Computed values

* orthorhombic Al3PAs2 [Imm2, #44]: revPBE+D3(BJ) lowest optical phonon at the zone centre (negative if imaginary) 93.77 cm⁻¹
* ilmenite CoSnO3 [R-3], on the lattice of MnSnO3: TASK net magnetic moment 0.00 μB/atom
* orthorhombic iron monoboride (FeB) [Pnma, #62], under uniaxial strain of +1.2% in the [010] direction: DFT-PBEsol net magnetic moment 0.55 μB/atom; vs lab value: FeB (Pnma): net moment = 0.55 μB/atom (from magnetic isotherms, on a polycrystal)
* rhombohedral lithium gallium telluride (LiGaTe2) [R3m, #160]: revPBE+D3(BJ) (remark: doubtful) density of states within about 0.2 eV of the Fermi level 0.027 states/eV per atom
* trigonal ZrHfN2 [P-3m1, #164], under uniaxial strain of -0.75% in the [11-20] direction: DFT-r2SCAN lattice constant a 3.159 Å, lattice constant c 10.92 Å, density 10.53 g/cm³, mean distance to the nearest neighbour 2.262 Å, shortest distance from N to its first shell of neighbours 2.250 Å, longest distance from N to its first shell of neighbours 2.301 Å
* CaMgNH [I41md]: PBE+D3(BJ) (remark: without LO-TO splitting) highest zone-center phonon frequency 1098 cm-1
* Co [Fm-3m]: DFT (LDA) net magnetic moment 1.53 μB/atom; vs lab value: saturation moment per atom = 1.7 μB (close-packed cubic)
* rhombohedral Ca3SiGe5 [R3, #146], -1.6% equibiaxial strain in (0001): PBE+D3(BJ) density of states within about 0.2 eV of the Fermi level 0.108 states/eV per atom, energy relative to the unstrained cell 4.651 meV/atom, mean in-plane stress, positive in tension -2.166 GPa
* tetragonal Al2CuCo [P4/mmm, #123]: SevenNet-0 (machine-learned potential) elastic constant C44 38.36 GPa, Poisson's ratio (Hill average) 0.374, longitudinal speed of sound in a polycrystal 5.465 km/s, transverse speed of sound in a polycrystal 2.454 km/s, elastic Debye temperature 354.2 K
* monoclinic TaYLi4O6 [C2, #5], under uniaxial strain of +0.8% in the [100] direction: DFT-PBEsol lattice constant a 5.327 Å, lattice constant b 9.137 Å, lattice constant c 5.383 Å, density 5.351 g/cm³, mean distance to the nearest neighbour 2.043 Å, shortest distance from O to its first shell of neighbours 1.985 Å
* HfGeO4 [Cmmm]: DFT-PBEsol formation energy -2.56 eV/atom
* wurtzite aluminum nitride: CHGNet 0.3.0+D3(BJ) (machine-learned potential) volume 10.4 Å³/atom; vs lab value: volume = 10.43 Å³/atom (diffraction)